When Al2PAs [R3m] is calculated with optB86b-vdW (remark: doubtful: it includes the strain energy of another functional's geometry), the energy relative to the I-42d ordering is 5.687 meV/atom. We ran HSE on YCuS2 [Pnma] and found that its volumetric mass density is 4.294 g/cc, its average nearest-neighbor distance ⟨d_NN⟩ is 2.407 angstrom, its a-axis length is 13.47 angstrom, its lattice constant b is 3.968 angstrom, its c-axis length is 6.266 angstrom and its shortest distance between copper and a neighbouring atom is 2.305 angstrom. Measurements on YCuS2 (Pnma) find a = 13.453, b = 3.981, c = 6.291 Å (diffraction, on the paper's own axes).